Calculated properties

PBE predicts that rock-salt LaTe (+1.5% equibiaxial strain in (110), other strain components zero) has a density of states within about 0.2 eV of the Fermi energy of 0.768 states/eV per atom and a ⟨vF⟩ of 5.827 10⁵ m/s. PBEsol gives Zn3STe2 (space group C222) (+2.4% biaxial strain in the (001) plane) a length of lattice vector a of 5.973 angstrom, a unit-cell parameter b of 17.85 angstrom, a c-axis lattice parameter of 5.655 angstrom, a mass density of 5.324 g cm⁻³, an average distance from each atom to its closest neighbor of 2.466 angstrom and a shortest Zn nearest-neighbour distance of 2.388 angstrom. AM05 predicts that ScInN₂ (space group #166) (biaxial ε∥ = +0.75%, (0001) plane) has a strain energy per atom of 1.699 meV atom⁻¹ and a mean biaxial stress (tension positive) of 3.061 GPa. rev-vdW-DF2 gives GeBi2Sb2Te7 (space group P3m1) (+1% biaxial strain in the (0001) plane) (remark: doubtful: the gap is so narrow that the bands may be inverted) a reciprocal of the direction-averaged inverse hole effective mass of 0.059 m₀. r²SCAN+rVV10 predicts that FeBr₂ (space group #164) (keeping the FeCl₂ lattice) has a computed bandgap energy of 0.0 eV. LDA predicts that Mg₄TeSe₃ (space group #160) has an electron effective mass of 0.17 m₀. SevenNet-0 (machine-learned potential) gives BaSrZr2O6 (space group Fm-3m) a volume per atom of 15 Å3/atom. PET-OMat-S (machine-learned potential) predicts that WCrN (space group P4/nmm) has a lowest zone-center optical phonon frequency (negative if imaginary) of 103.7 cm⁻¹. PBEsol predicts that ThCoGa₄ (space group #63) ([001] axis strained uniaxially by -1.5%) (remark: doubtful: the k-mesh, or the interpolation on it, may be too coarse) has a density of states within about 0.4 eV of the Fermi energy of 0.417 states/eV per atom. revPBE gives In3AlP2As2 (space group Cm) (remark: doubtful: it includes the strain energy of another functional's geometry) an enthalpy of formation of -0.3 eV/atom. PBE predicts that KInP₂S₇ (space group #5) (remark: doubtful: it includes the strain energy of another functional's geometry) has an enthalpy of formation of -0.5 eV/atom. rSCAN predicts that BaBi₃ (space group #221) has a computed bandgap energy of 0.0 eV. PBE predicts that Mg₅ZnO₆ (space group #10) has a computed Eg^dir of 3.561 eV. r2SCAN gives Pb₂HfTiO₆ (space group #38) a reciprocal of the direction-averaged inverse hole effective mass of 0.584 m₀. PBE gives Fe (space group I4/mmm) (+1.2% uniaxial strain along [001]) a density of states within about 0.4 eV of the Fermi energy of 1.232 states/eV per atom, a maximum phonon frequency at Γ (simulation cell) of 270.4 cm⁻¹, a largest atomic spin magnetic moment of 1.605 Bohr magnetons, a strain energy per atom of 0.874 meV atom⁻¹ and a σ_uniaxial (tensile > 0) of 2.725 GPa. In experiments on unstrained Fe (γ (fcc)), the ordered moment is 0.7 μB (for Fe, precipitates in fcc copper, 1.5-4.6 K, neutron diffraction). PBEsol predicts that LuBa₂Cu₃O₆ (space group #123) (biaxial ε∥ = +2%, (110) plane) has a density of states within about 0.4 eV of the Fermi energy of 0.408 states/eV per atom, a strain energy per atom of 6.393 meV atom⁻¹ and a mean biaxial stress (tension positive) of 3.384 GPa. LDA gives SnGe (space group #186) (+2.4% strain along [0001], no Poisson relaxation) a lowest zone-center optical phonon frequency (negative if imaginary) of 44.11 cm⁻¹. PBEsol gives Sn₃Ge₄Se₄Te₃ (space group #160) an enthalpy of formation of -0.2 eV/atom. PBE+D3(BJ) predicts that BaAgAs (space group #194) has a bulk modulus of 49 GPa. HSE06 predicts that SrZrO₃ (space group #99) has a computed bandgap energy of 4.9 eV. PET-OMat-S (machine-learned potential) predicts that a two-dimensional (2D) nanosheet of PtAsF (uniaxially strained in-plane by +0.75%, normal to a shortest lattice vector) has a lowest zone-center optical phonon frequency (negative if imaginary) of 155.9 cm⁻¹. GFN1-xTB (tight binding) predicts that SnSi₄ (space group #160) (biaxial ε∥ = -1.2%, (0001) plane) has a strain energy per atom of 3.211 meV atom⁻¹ and a mean biaxial stress (tension positive) of -1.749 GPa. PBEsol predicts that rock-salt TaC (space group #225) has an enthalpy of formation of -0.7 eV/atom. As measured, it has a formation enthalpy of -146.5 kJ/mol (298 K). PBE predicts that Au₂P₃ (space group #12) (at p = 3 GPa) has a computed bandgap energy of 0.0 eV. r2SCAN predicts that Ti₆AgAu (space group #123) (P4/mmm atomic arrangement with 33% mixed pairs) has a volume per atom of 17 Å3/atom. PW91 predicts that IrCu (space group C2/m) has a density of states within about 0.2 eV of the Fermi energy of 1.275 states/eV per atom. HSE06@PBE predicts that orthorhombic MgGeN₂ (space group #33) has a computed Eg^dir of 3.874 eV. In the lab, MgGeN2 (Pna21) shows a band gap of 4.28 eV (film, optical transmittance). r²SCAN+D3(BJ) gives W2MoS6 (space group P3m1) (+3% biaxial strain in the (0001) plane) a lowest zone-center optical phonon frequency (negative if imaginary) of 22.28 cm⁻¹. PBEsol predicts that alpha-BeO ([112̄0] axis strained uniaxially by +2%) has an avg. transverse strain εT of -0.407 %. PBEsol gives FeCoSi₄ (space group #166) (at p = 10 GPa) a length of lattice vector a of 3.720 angstrom, a c-axis lattice parameter of 18.21 angstrom, a mass density of 5.184 g cm⁻³, an average distance from each atom to its closest neighbor of 2.276 angstrom, a shortest Si nearest-neighbour distance of 2.276 angstrom and a first-shell Si bond distance (max.) of 2.282 angstrom. PBEsol predicts that zinc-blende GaN has a computed bandgap energy of 1.5 eV. In experiments on it, the band gap is 3.27 eV (zinc-blende, approximate value). PBE gives hexagonal La2O3 (space group P-3m1) (-4.5% biaxial strain in the (11-20) plane) (remark: doubtful) a reciprocal of the direction-averaged inverse hole effective mass of 1.613 m₀.